rhombohedral AsBiLa₂ (space group R3̄m) / revTPSS / atomic volume 32.3 Å³/atom
Ti2ZrC (space group P63/mmc) / DFT (PBEsol) / computed band-gap energy 0.00 eV
tetragonal BaCl₃Cs (space group P4/mbm) / r2SCAN meta-GGA / electron band mass 0.45 m_e
V3Ta2NbC6 (space group P4mm) / DFT (PBEsol) / enthalpy of formation -0.55 eV atom⁻¹
D0a Cu₃Ti, -1.5% uniaxial strain along [100] / SG4 / DOS near EF (about ±0.2 eV) 0.651 states/eV per atom / total energy per atom referenced to zero strain 2.296 meV/atom / applied uniaxial stress (σ > 0 for tension) -3.772 GPa
rhombohedral F₆InNi (space group R3̄), +1.5% uniaxial strain along [0001] / PBEsol+DMFT / computed band-gap energy 4.82 eV
tetragonal CuSiSn₂Sr (space group I4mm), on the lattice of SrPtSn2Si / HSE12s / computed band-gap energy 0.00 eV
tetragonal CsIK₂O (space group P4/mmm) / r2SCAN meta-GGA (remark: without LO-TO splitting) / highest optical phonon frequency at Γ 177 cm⁻¹
trigonal Co₅Pd (space group P3̄m1), at 5 GPa / r2SCAN meta-GGA / atomic volume 11.4 Å³/atom
orthorhombic FeIrMnSn (space group Pmmm) / MACE-MPA-0 (machine-learned potential) / bulk modulus 159 GPa
rhombohedral Cd₃MgS₄ (space group R3m), -4.5% biaxial strain in the (10-10) plane / r2SCAN meta-GGA / atomic volume 23.7 Å³/atom
tetragonal Ga₂LaMg (space group P4/mmm) / r2SCAN meta-GGA / enthalpy of formation -0.41 eV atom⁻¹
trigonal PtSSe₅Ti₂ (space group P3m1), at 4 GPa / rVV10 (remark: without LO-TO splitting) / highest optical phonon frequency at Γ 321 cm⁻¹
SnSe (space group P21/m) / r²SCAN+rVV10 / atomic volume 26.8 Å³/atom; vs experiment: SnSe (Fm-3m): volume = 27.27 Å³/atom (diffraction)
Nb3Cu2 (space group I4/mmm) / DFT (PBEsol) (remark: without LO-TO splitting) / highest optical phonon frequency at Γ 254 cm⁻¹
LaIr3Cu2 (space group P6/mmm) / optB88-vdW (remark: doubtful: it includes the strain energy of another functional's geometry) / enthalpy of formation -0.34 eV atom⁻¹